First-principles data

With DFT (PBEsol), we obtain for Mo2CoNiSi2 (R-3m) a cell length a of 3.976 Å, a unit-cell parameter c of 18.74 Å, a density of 7.104 g cm⁻³, a mean NN distance of 2.375 Å, a distance from nickel to the closest atom in its first coordination shell of 2.367 Å and a longest Ni bond length in the first coordination shell of 2.412 Å.
With DFT (PBEsol), we obtain for Zn2SSe (P3m1) (-1.5% biaxial strain in the (0001) plane) a cell length a of 3.826 Å, a unit-cell parameter c of 25.71 Å, a density of 4.927 g cm⁻³, a mean NN distance of 2.344 Å, a distance from sulfur to the closest atom in its first coordination shell of 2.309 Å and a longest S bond length in the first coordination shell of 2.336 Å.
With DFT (PBEsol), we obtain for ordered Sc0.4In0.4Al0.2N (Cm) a cell length a of 10.41 Å, a b lattice parameter of 3.169 Å, a unit-cell parameter c of 7.764 Å, a density of 6.187 g cm⁻³, a mean NN distance of 2.171 Å and a cell angle beta (conventional cell) of 119.2 degrees.
Calculations on Al3CoCu (P3m1) (under biaxial strain of +1% in the (11-20) plane) with DFT (PBEsol) yield a cell length a of 4.064 Å, a unit-cell parameter c of 4.945 Å, a density of 4.815 g cm⁻³, a mean NN distance of 2.423 Å, a distance from aluminum to the closest atom in its first coordination shell of 2.374 Å and a longest Al bond length in the first coordination shell of 3.109 Å.
With DFT (PBEsol), we obtain for AgAu4Pd (P-6m2) (at 3 GPa) a cell length a of 4.587 Å, a unit-cell parameter c of 5.494 Å, a density of 16.62 g cm⁻³, a mean NN distance of 2.677 Å, a distance from palladium to the closest atom in its first coordination shell of 2.648 Å and a longest Pd bond length in the first coordination shell of 2.980 Å.
Calculations on ordered Sc0.6Al0.4N (Immm) (under biaxial strain of +1% in the (001) plane) with DFT (PBEsol) yield a cell length a of 3.076 Å, a b lattice parameter of 4.431 Å, a unit-cell parameter c of 15.16 Å, a density of 4.161 g cm⁻³, a mean NN distance of 2.128 Å and a distance from nitrogen to the closest atom in its first coordination shell of 2.089 Å.
With r2SCAN meta-GGA, we obtain for HfO6Pb2Sn (Pmm2) a cell length a of 4.116 Å, a b lattice parameter of 5.791 Å, a unit-cell parameter c of 5.869 Å, a density of 9.587 g cm⁻³, a mean NN distance of 2.108 Å and a distance from hafnium to the closest atom in its first coordination shell of 2.017 Å.
With r2SCAN meta-GGA, we obtain for CN2NbTi2 (Amm2) (under biaxial strain of -1% in the (100) plane) a cell length a of 4.349 Å, a b lattice parameter of 4.286 Å, a unit-cell parameter c of 12.85 Å, a density of 6.340 g cm⁻³, a mean NN distance of 2.114 Å and a distance from carbon to the closest atom in its first coordination shell of 2.106 Å.
With DFT (PBEsol), we obtain for B2FeNi (Amm2) (under biaxial strain of +1% in the (001) plane) a cell length a of 3.020 Å, a b lattice parameter of 2.884 Å, a unit-cell parameter c of 7.219 Å, a density of 7.192 g cm⁻³, a mean NN distance of 1.948 Å and a distance from iron to the closest atom in its first coordination shell of 2.077 Å.
With DFT (PBE), we obtain for SiGe (Pmma) a cell length a of 3.958 Å, a b lattice parameter of 3.963 Å, a unit-cell parameter c of 5.593 Å, a density of 3.812 g cm⁻³, a mean NN distance of 2.405 Å and a shortest distance between silicon and a neighbouring atom of 2.385 Å.
With DFT (PBEsol), we obtain for CGe2Si (Pmm2) (at 9 GPa) a cell length a of 3.247 Å, a b lattice parameter of 3.707 Å, a unit-cell parameter c of 10.28 Å, a density of 4.974 g cm⁻³, a mean NN distance of 2.112 Å and a distance from carbon to the closest atom in its first coordination shell of 1.877 Å.
Calculations on an isolated sheet of O4PbSn3 (uniaxial strain εxx = -1.2%, x ∥ shortest lattice vector) with DFT (PBEsol) yield a cell length a of 4.017 Å, a b lattice parameter of 7.244 Å, a mean NN distance of 2.204 Å, a separation of the outermost nuclei along the surface normal of 2.419 Å, a distance from tin to the closest atom in its first coordination shell of 2.159 Å and a longest Sn bond length in the first coordination shell of 2.265 Å.
Calculations on MoVSe4 (Cmmm) with DFT (PBE) yield a cell length a of 8.620 Å, a b lattice parameter of 8.738 Å, a unit-cell parameter c of 3.370 Å, a density of 6.054 g cm⁻³ and a mean NN distance of 2.476 Å.
Calculations on NbO4Ru (Cmmm) with DFT (PBE) yield a cell length a of 6.698 Å, a b lattice parameter of 6.736 Å, a unit-cell parameter c of 3.047 Å, a density of 6.233 g cm⁻³ and a mean NN distance of 2.014 Å.
With rev-vdW-DF2, we obtain for ordered W0.5Mo0.5Se1.5Te0.5 (P3m1) (uniaxially strained by -0.75% along [11-20]) a cell length a of 3.358 Å, a unit-cell parameter c of 13.31 Å, a density of 8.267 g cm⁻³, a mean NN distance of 2.575 Å, a distance from tellurium to the closest atom in its first coordination shell of 2.717 Å and a longest Te bond length in the first coordination shell of 2.722 Å.
With DFT (PBE), we obtain for Ni2O4Zn (Fd-3m) a cell length a of 8.281 Å, a density of 5.772 g cm⁻³ and a mean NN distance of 1.968 Å.
When Bi8Te9 (R-3m) is measured, a = 4.41, c = 103 Å (diffraction). Calculations on Bi8Te9 (R-3m) with r2SCAN+D3(BJ) yield a cell length a of 4.414 Å, a unit-cell parameter c of 105.7 Å, a density of 7.880 g cm⁻³, a mean NN distance of 3.094 Å, a distance from tellurium to the closest atom in its first coordination shell of 3.059 Å and a longest Te bond length in the first coordination shell of 3.265 Å.
With DFT (PBE), we obtain for AlCo3 (P-3m1) (remark: not the ground state) a cell length a of 2.594 Å, a unit-cell parameter c of 7.959 Å, a density of 7.299 g cm⁻³ and a mean NN distance of 2.474 Å.
Experiment gives ILi (Fm-3m) a = 6 Å (rock salt, X-ray diffraction) and a density of 4.061 g/cm³ (NaCl structure, 298 K, X-ray density, X-ray diffraction). With DFT (PBEsol), we obtain for cubic ILi a cell length a of 5.901 Å, a density of 4.327 g cm⁻³ and a mean NN distance of 2.950 Å.
With DFT (PBE), we obtain for Ag2AlLi (P4/mmm) (under biaxial strain of +1% in the (001) plane) a cell length a of 3.246 Å, a unit-cell parameter c of 6.151 Å, a density of 6.396 g cm⁻³, a mean NN distance of 2.760 Å, a distance from lithium to the closest atom in its first coordination shell of 2.757 Å and a longest Li bond length in the first coordination shell of 2.757 Å.
Calculations on YRu2P2 (I4/mmm) (+2% uniaxial strain along [001]) with r2SCAN meta-GGA yield a cell length a of 4.017 Å, a unit-cell parameter c of 9.762 Å, a density of 7.441 g cm⁻³, a mean NN distance of 2.490 Å, a distance from ruthenium to the closest atom in its first coordination shell of 2.336 Å and a longest Ru bond length in the first coordination shell of 2.336 Å.
With PBE+U, we obtain for Bi2Fe2O7Sr (R32) a cell length a of 5.648 Å and a unit-cell parameter c of 24.16 Å.
When FeSe2 (Pnnm) is measured, a = 4.788, b = 5.778, c = 3.582 Å (198 K, diffraction, on the paper's own axes) and the density is 7.134 g/cm³ (300 K). Calculations on ferroselite (FeSe2) with DFT (PBEsol) yield a cell length a of 4.726 Å, a b lattice parameter of 5.694 Å, a unit-cell parameter c of 3.549 Å, a density of 7.436 g cm⁻³ and a mean NN distance of 2.330 Å.
As measured, unstrained B2CLuNi2 (I4/mmm) has a = 3.464, c = 10.631 Å (diffraction). With DFT (PBE), we obtain for B2CLuNi2 (I4/mmm) (under biaxial strain of -0.5% in the (110) plane) a cell length a of 3.474 Å, a unit-cell parameter c of 10.48 Å, a density of 8.557 g cm⁻³, a mean NN distance of 1.844 Å, a distance from carbon to the closest atom in its first coordination shell of 1.490 Å and a longest C bond length in the first coordination shell of 1.490 Å.